{"formula": "ZnCd2MgS4", "sg": "No. 111", "xc": "TASK", "mh* (harmonic average over directions) [mₑ]": 0.570}
{"formula": "Gd2O3", "sg": "No. 167", "experimental value": "Gd2O3 (Ia-3): volume 15.80 Å³/atom (293 K, diffraction)", "xc": "MACE-MPA-0 (machine-learned potential)", "volume per atom [Å³ per atom]": 15.6}
{"formula": "SnCdNaKS4", "sg": "No. 82", "xc": "DFT-LDA", "remark": "doubtful: it relaxed to a cell whose proportions differ from the given one's by over 8%", "theoretical Eg^dir [eV]": 1.844}
{"formula": "Zn2HfSnO6", "sg": "R3", "xc": "r²SCAN+rVV10", "volume per atom [Å³ per atom]": 11.4}
{"formula": "VHfSi2C4", "sg": "No. 156", "xc": "HSE06 hybrid DFT", "theoretical VBM–CBM gap [eV]": 0.00}
{"formula": "Zn2Ba3As4", "sg": "No. 12", "xc": "r2SCAN meta-GGA", "remark": "without LO-TO splitting", "highest phonon wavenumber at q = 0 (without LO–TO splitting) [cm^-1]": 240}
{"formula": "MgLaCu2", "sg": "Fm-3m", "case": "+2.4% biaxial strain in the (111) plane", "xc": "r2SCAN meta-GGA", "a [Å]": 6.927, "calculated density [g/cm³]": 5.812, "average nearest-neighbor distance [Å]": 2.803, "shortest Mg–X distance (X in the first shell) [Å]": 2.742, "maximum first-shell Mg–neighbour separation r_max [Å]": 3.086, "strain perpendicular to the (111) plane [%]": -2.657}
{"formula": "In4AsPSb2", "sg": "No. 82", "xc": "PBE0+SOC", "alloy formation enthalpy from the I-42d parent compounds In2AsSb and In2PSb [meV/atom]": 0.858}
{"formula": "Ir5TiP", "sg": "No. 123", "xc": "PET-OMat-S (machine-learned potential)", "bulk modulus [GPa]": 266}
{"formula": "AlCoBa2", "sg": "No. 160", "xc": "PET-OMat-S (machine-learned potential)", "C11 [GPa]": 34.57, "C12 [GPa]": 22.08, "C13 [GPa]": -0.16, "C33 [GPa]": 0.57, "C44 [GPa]": -0.40}
{"formula": "YTlSSe", "sg": "P-6m2", "case": "-2.4% uniaxial strain along [0001]", "xc": "HSE06 hybrid DFT", "theoretical Eg^dir [eV]": 2.920, "energy difference ΔE with respect to the unstrained lattice [meV/atom]": 3.339, "tension-positive uniaxial stress [GPa]": -1.593}
{"formula": "CuCeGe", "sg": "No. 194", "case": "+1.6% biaxial strain in the (0001) plane, other dimensions held", "experimental value": "unstrained CuCeGe (P63/mmc): saturation moment per atom 0.4 μB (powder, 4.2 K, magnetization to 35 T extrapolated to zero field)", "xc": "AM05", "total magnetic moment per atom [μB/atom]": 0.31}
{"formula": "Cu3SrS3O", "sg": "No. 6", "xc": "r²SCAN+D3(BJ)-ATM", "remark": "doubtful: the cell and its end members may not have kept one structure", "alloy formation enthalpy from the Cmmm parent compounds SrCu3O4 and SrCu3S4 [meV/atom]": 63.29}
{"formula": "PbZnCdO4", "sg": "No. 74", "xc": "r2SCAN meta-GGA", "lowest optical phonon frequency at Γ (imaginary shown as negative) [cm^-1]": 47.78, "average κL at 300 K [W m⁻¹ K⁻¹]": 10.07, "κl,avg (300 K, no isotope scattering) [W m⁻¹ K⁻¹]": 10.18}
{"formula": "AgPdC2", "sg": "No. 194", "xc": "HSE06 hybrid DFT", "C33 [GPa]": 430.2, "C44 [GPa]": 28.02, "Poisson's ratio (Hill)": 0.386, "longitudinal acoustic velocity (polycrystalline average) [km s⁻¹]": 5.209, "polycrystalline shear wave velocity [km s⁻¹]": 2.248, "ΘD (elastic) [K]": 325.9}
{"formula": "HgCa2F6", "sg": "No. 71", "case": "-2.4% biaxial strain in the (001) plane", "xc": "DFT (PBEsol)", "total (electronic + ionic) dielectric constant": 8.7}
{"formula": "PdCoV6", "sg": "No. 200", "xc": "HSE06 hybrid DFT", "volume per atom [Å³ per atom]": 12.8}
{"formula": "SnCuTi2", "sg": "No. 123", "xc": "HSE06 hybrid DFT", "volume per atom [Å³ per atom]": 16.5}
{"formula": "CsCl-type InY", "xc": "r²SCAN+D3(BJ)", "D(E) averaged from about 0.2 eV below to about 0.2 eV above EF [states/eV per atom]": 0.456, "Fermi velocity averaged over the Fermi surface [10⁵ m/s]": 4.669, "polarization-averaged intraband plasma energy [eV]": 3.668, "ρ × λ (directional average) [10⁻¹⁶ Ω m²]": 23.60}
{"formula": "Mg2Cd4S5Se", "sg": "Pmm2", "xc": "r2SCAN meta-GGA", "E_form [eV per atom]": -1.02}
{"formula": "ZrNbGe2Sb2", "sg": "P4mm", "case": "-2% biaxial strain in the (001) plane", "xc": "PBEsol+DMFT", "theoretical VBM–CBM gap [eV]": 0.00}
{"formula": "Pt3Cu", "sg": "I4/mmm", "xc": "EAM (force field)", "volume per atom [Å³ per atom]": 13.9}
{"formula": "HgMgTe2", "sg": "No. 12", "xc": "SG4", "shear modulus (VRH average) [GPa]": 11.86, "E_Hill [GPa]": 30.52, "Poisson's ratio (Hill)": 0.287, "longitudinal acoustic velocity (polycrystalline average) [km s⁻¹]": 2.355, "polycrystalline shear wave velocity [km s⁻¹]": 1.287, "ΘD (elastic) [K]": 141.0}
{"formula": "Ca2SrBaO2Te2", "sg": "No. 156", "xc": "HSE06 hybrid DFT", "volume per atom [Å³ per atom]": 29.6}
{"formula": "Ba2HFCl2", "sg": "P-4m2", "xc": "WC", "electron effective mass [mₑ]": 0.57}
{"formula": "RhGe2", "sg": "No. 225", "xc": "DFT (PBEsol)", "lowest optical phonon frequency at Γ (imaginary shown as negative) [cm^-1]": 167.8}
{"formula": "CuTi2ZrO", "sg": "No. 140", "xc": "DFT-LDA", "D(E) averaged from about 0.2 eV below to about 0.2 eV above EF [states/eV per atom]": 0.892}
{"formula": "Zn2GeTe4", "sg": "No. 121", "xc": "DFT (PBEsol)", "lowest optical phonon frequency at Γ (imaginary shown as negative) [cm^-1]": 53.66}
{"formula": "Ag2Cu2ScMg", "sg": "No. 44", "xc": "r2SCAN meta-GGA", "volume per atom [Å³ per atom]": 16.7}
{"formula": "BiCsSeTe", "sg": "No. 160", "xc": "r2SCAN meta-GGA", "lowest optical phonon frequency at Γ (imaginary shown as negative) [cm^-1]": 40.01, "average κL at 300 K [W m⁻¹ K⁻¹]": 0.984, "lattice contribution to the thermal conductivity normal to the c axis at 300 K [W m⁻¹ K⁻¹]": 1.021, "c-axis lattice thermal conductivity at 300 K [W m⁻¹ K⁻¹]": 0.912, "κl,avg (300 K, no isotope scattering) [W m⁻¹ K⁻¹]": 0.985}
{"formula": "Mo2B", "sg": "P-31m", "xc": "HSE06 hybrid DFT", "D(E) averaged from about 0.4 eV below to about 0.4 eV above EF [states/eV per atom]": 0.412, "shear modulus (VRH average) [GPa]": 147.2, "E_Hill [GPa]": 375.8, "C11 [GPa]": 449.1, "C12 [GPa]": 180.2, "C13 [GPa]": 199.6}
{"formula": "Mg3RhCu2", "sg": "P4/mmm", "xc": "DFT (PBEsol)", "volume per atom [Å³ per atom]": 14.9}